Task: estimate the GGA-PBE result for stannite Cu$_{2}$ZnSiTe$_{4}$ [I$\bar{4}$2m] (remark: doubtful: it includes the strain energy of another functional's geometry).
Answer: formation energy per atom -0.18 eV per atom

Task: estimate the GGA-PBEsol result for GeTiO$_{4}$ [F$\bar{4}$3m].
Answer: formation energy per atom -2.29 eV per atom

Task: estimate the PBE+D3(BJ) result for Ag$_{3}$In$_{4}$Sb [Pm] (remark: doubtful: it includes the strain energy of another functional's geometry).
Answer: formation energy per atom 0.04 eV per atom

Task: estimate the SevenNet-0 (machine-learned potential) result for PbSrZrSnO$_{6}$ [P4/mmm].
Answer: formation energy per atom -2.32 eV per atom

Q: What does AM05 give for ordered SrHf$_{0.5}$Zr$_{0.5}$SO$_{2}$ [I4/m]?
A: The formation energy per atom is -2.81 eV per atom.

Task: estimate the AM05 result for TiW$_{3}$Al$_{2}$C$_{2}$ [P$\bar{6}$m2] (remark: doubtful: it includes the strain energy of another functional's geometry).
Answer: formation energy per atom -0.25 eV per atom

Q: What does DFT-LDA give for CdGa$_{2}$O$_{4}$ spinel?
A: The formation energy per atom is -1.88 eV per atom.
Experiment gives CdGa2O4 (Fd-3m) a formation enthalpy of -1356 kJ/mol (298 K, Kubaschewski's thermochemical tables).

Task: estimate the GGA-PBE result for GaScN2 [P-6m2].
Answer: formation energy per atom -1.12 eV per atom